DFT results

Q: What does WC give for w-BN (P63mc) (+0.75% shear strain between [11-20] and [0001])?
A: The conduction-band effective mass is 0.41 m0.

Task: estimate the DFT (PBEsol) result for GaAlSb2 (P-4m2).
Answer: softest optical mode frequency at q = 0 (negative if unstable) 56.61 cm^-1, orientation-averaged phonon thermal conductivity at 300 K 32.62 W m-1 K-1, lattice thermal conductivity perpendicular to the c axis at 300 K 33.52 W m-1 K-1, phonon thermal conductivity along the c-axis at 300 K 30.80 W m-1 K-1 and orientation-averaged phonon thermal conductivity at 300 K for isotopically pure material 33.33 W m-1 K-1

Task: estimate the DFT (PBEsol) result for WIr2Al (No. 123).
Answer: DOS within ~0.2 eV of EF 0.240 states/eV per atom, mean carrier speed at the Fermi energy 7.936 10⁵ m/s, Voigt–Reuss–Hill shear modulus 175.0 GPa, aggregate Young's modulus Y (VRH) 438.8 GPa, elastic stiffness coefficient c11 594.0 GPa and elastic stiffness coefficient c12 126.5 GPa

Task: estimate the DFT (PBEsol) result for wurtzite ZnO (P63mc).
Answer: B0 147 GPa
When ZnO (P63mc) is measured, the bulk modulus is 142.56 GPa (wurtzite, single crystal, 298 K, adiabatic, Hill average, ultrasonic pulse).

Task: estimate the DFT (PBEsol) result for AlB2-type ScB2 (No. 191) (20 GPa).
Answer: elastic stiffness coefficient c13 134.9 GPa, elastic stiffness coefficient c33 484.6 GPa, elastic stiffness coefficient c44 249.0 GPa, ν_VRH 0.156, isotropic aggregate VP 12.14 km/s and polycrystalline transverse sound velocity 7.755 km/s

Task: estimate the DFT (r2SCAN) result for hexagonal close-packed Al.
Answer: DOS within ~0.4 eV of EF 0.380 states/eV per atom

Task: estimate the TPSS result for CaSn2Sb2 (No. 164) (constrained to the CaZn2Sb2 lattice).
Answer: DOS within ~0.2 eV of EF 0.509 states/eV per atom

Task: estimate the DFT (PBEsol) result for 2H delafossite CuInO2.
Answer: cell volume per atom 13.5 Å³ per atom
In experiments on CuInO2 (R-3m), the volume is 13.60 Å³/atom (diffraction).

Q: What does PET-OMAD-S (machine-learned potential) give for ordered Al0.5In0.5Sb (No. 115)?
A: The B0 is 46 GPa.

Q: What does MACE-MPA-0 (machine-learned potential) give for TiTaC (No. 160)?
A: The formation energy is -0.62 eV atom⁻¹.

Task: estimate the PET-OMat-S (machine-learned potential) result for zinc-blende GaAs (No. 216) ((111) biaxial strain, ε = -3%).
Answer: cell volume per atom 22.7 Å³ per atom
Experiment gives unstrained GaAs (F-43m) a volume of 22.59 Å³/atom (diffraction).

Q: What does DFT (r2SCAN) give for double perovskite Cs2NaBiCl6?
A: The cell volume per atom is 32.1 Å³ per atom.
Experiment gives it a volume of 31.87 Å³/atom (298 K, diffraction).

Task: estimate the GW (G0W0@PBE) result for B4 MgS.
Answer: calculated E_gap 5.08 eV

Task: estimate the DFT (PBEsol) result for TiB2 (No. 191) (constrained to the MgB2 lattice).
Answer: product of resistivity and electron mean free path in the ab plane 23.98 10⁻¹⁶ Ω m², bulk resistivity × MFP, c direction 25.64 10⁻¹⁶ Ω m², ν_VRH 0.067, isotropic aggregate VP 10.12 km/s, polycrystalline transverse sound velocity 6.893 km/s and Debye characteristic temperature from elastic data 1057 K
Measurements on unstrained TiB2 (AlB2 type, P6/mmm) find a Poisson's ratio of 0.11. Measurements on unstrained TiB2 (P6/mmm) find a longitudinal speed of sound of 11.3 km/s (ceramic, ultrasonic velocity), a transverse speed of sound of 7.31 km/s (typical polycrystalline ceramic, density 4.48 g/cm3) and a Debye temperature of 1024 K.

Task: estimate the DFT (PBE) result for Li8SeO3 (No. 221).
Answer: direction-averaged optical dielectric constant 3.467, polarization-averaged long-wavelength refractive index 1.862 and birefringence (ne − no) 0.000

Q: What does DFT (PBEsol) give for BaHg (No. 166)?
A: The mean NN distance is 3.533 angstrom and the mean separation ⟨d⟩ between barium and its 8 closest neighbors is 3.541 angstrom.